crystal	space group	system	functional	remark	bulk modulus [GPa]	observed
Ni2Cu2Zn	R-3m, rhombohedral	-	DFT-PBEsol	-	173	-
Sr3Fe2O4I2	I4/mmm, tetragonal	-	DFT-PBEsol	-	30	-
PdCu15	P-6m2	-	DFT-PBEsol	-	169	-
Li2Lu2Pd2SiGe	R3m, rhombohedral	-	PET-OMat-S (machine-learned potential)	-	97	-
BaSb4O6	P4/mmm	on the lattice of BaV4O6	MACE-MPA-0 (machine-learned potential)	-	271	-
MgHg2Zn2Te5	C2221, orthorhombic	-	PET-OMat-S (machine-learned potential)	-	37	-
MgCd2O3	P3m1, trigonal	-	DFT-PBEsol	-	107	-
NbRu2Li	Fm-3m	on the lattice of NbRu2Zn	DFT-PBEsol	-	169	-
NaH2I	P21/m	-	PET-MAD-S 1.6+D3(BJ) (machine-learned potential)	doubtful	10	-
HgCd2SSe2	Imm2, orthorhombic	-	DFT-HSE06	-	53	-
Zr4B3C	Pm-3m, cubic	-	PET-OMAD-S (machine-learned potential)	-	168	-
Ta4W5	I4/mmm, tetragonal	-	MACE-MPA-0 (machine-learned potential)	-	312	-
PtCo3	Pm-3m, cubic	-	PET-OMat-S (machine-learned potential)	-	118	-
Ti2NbMo5	P4/mmm	-	PET-OMAD-S (machine-learned potential)	-	196	-
ZrCu4Mg	F-43m, cubic	-	HSE12	-	111	-
La2Ni4AlSi3	P-4m2	-	PET-OMat-S (machine-learned potential)	-	117	-
Ca2Rh	I4/mmm, tetragonal	-	DFT-PBEsol	-	33	-
Mo2RhCo	P4/mmm, tetragonal	-	DFT-PBEsol	-	289	-
Ti4Mn	I4/m, tetragonal	-	DFT-HSE06	-	140	-
SnHfBr6	C2/m, monoclinic	-	r²SCAN+D3(BJ)	-	18	-
MoRuSi	P-6m2, hexagonal	-	MACE-MPA-0 (machine-learned potential)	-	327	-
CaLaLiSSe2	Cmcm	-	PET-MAD-S 1.6 (machine-learned potential)	-	47	-
BaSrMg4O6	C2/m	-	PET-OMat-S (machine-learned potential)	-	109	-
Co2AgCu3	P4/mmm, tetragonal	-	DFT-PBEsol	doubtful: the cell is unstable against strain in DFT	172	-
Rh7Ag	Fm-3m, cubic	-	DFT-PBEsol	-	266	-
CsNa2Sb	Fm-3m, cubic	-	DFT-PBEsol	-	19	-
NaTl2TaSe4	I-42m, tetragonal	-	PET-OMat-S (machine-learned potential)	-	20	-
SrY2Te4	P2/m, monoclinic	-	DFT-r2SCAN	-	33	-
RuTeSe	P2/m	-	PET-OMat-S (machine-learned potential)	-	115	-
Cs3SO4H	P-43m, cubic	on the lattice of Cs3SO4F	SevenNet-l3i5 (machine-learned potential)	-	23	-
Hg3PI3	Pm, monoclinic	-	DFT-PBEsol	-	17	-
CdO	Fm-3m	-	rev-vdW-DF2	-	137	bulk modulus = 147 GPa (powder, high-pressure X-ray diffraction)